Simulation summary

Formula & Symmetry & System & Method & Remark & Result & expt. \\
\hline
Zn2Ge2AsP3 & C2 & - & HSEsol & doubtful: it includes the strain energy of another functional's geometry & mixing enthalpy with respect to I-42d ZnGeP$_{2}$ and I-42d ZnGeAs$_{2}$ 3.409 meV per atom & - \\
PtPd$_{2}$Ni$_{3}$Si$_{3}$(010) slab & Amm2, no. 38 & 10.6 Å slab & GGA-PBEsol & - & work function Φ 4.7 eV & - \\
NaSbSSe & R3m & (11-20) surface, 4.1 Å film & PET-OMat-S (machine-learned potential) & - & specific surface energy 0.1 J m-2 & - \\
MgAl(10-10) slab & R-3m, no. 166 & 14.0 Å slab & GGA-PBEsol & - & work function Φ 3.8 eV & - \\
HfZrTi2Nb2N6 & C2 & - & r²SCAN & - & electronic density of states near the Fermi level (within about 0.4 eV) 0.375 states/eV per atom; mixing enthalpy with respect to Imm2 ZrTiNbN$_{3}$ and Imm2 HfTiNbN$_{3}$ 0.085 meV per atom & - \\
Sn$_{3}$Ge$_{5}$ & P-43m, no. 215 & - & optB88-vdW & - & electronic density of states near the Fermi level (within about 0.4 eV) 0.069 states/eV per atom & - \\
Y$_{2}$C$_{2}$IBr & - & chlorine at the bromine position ($\mathrm{Cl_{Br}}$) in a sheet, 1 out of 4 & r²SCAN & doubtful: it includes the strain energy of another functional's geometry & substitution energy -0.4 eV & - \\
AlGaN$_{2}$ & Cm, no. 8 & - & r²SCAN & doubtful: it includes the strain energy of another functional's geometry & ΔH$_{f}$ -1.1 eV atom⁻¹ & - \\
In$_{2}$GaAl$_{2}$As$_{5}$(010) slab & Cm, no. 8 & 6.2 Å slab & LDA & - & electron affinity χ 4.9 eV & - \\
In$_{2}$GaAlN$_{4}$(010) slab & Cm, no. 8 & 5.0 Å slab & GGA-PBE & - & specific surface energy 1.5 J m-2 & - \\
KC(100) slab & Immm, no. 71 & 4.7 Å slab & PBE+D3 & - & ionization energy 3.6 eV & - \\
NaLiNb2O6 & R3 & F substituting for O (3-fold site), 1 in 24 & GGA-PBEsol & doubtful & substitution energy 0.0 eV & - \\
Li$_{3}$Cd(110) slab & Fm-3m, no. 225 & 11.6 Å slab & GGA-PBE & doubtful: it includes the strain energy of another functional's geometry & specific surface energy 0.6 J m-2 & - \\
FeSO4F & C2/c & - & GGA-PBEsol & not the ground state & ΔH$_{f}$ -1.5 eV atom⁻¹ & - \\
Bi2Te3 & R-3m & sheet, 2 layers & PBE+D3(BJ) & - & m$_{h}$* (harmonic average over directions) 0.282 m0 & - \\
NaCl-type InTe & - & - & LDA & - & volume per atom 29 Å³ per atom & volume = 29.22 Å³/atom (diffraction) \\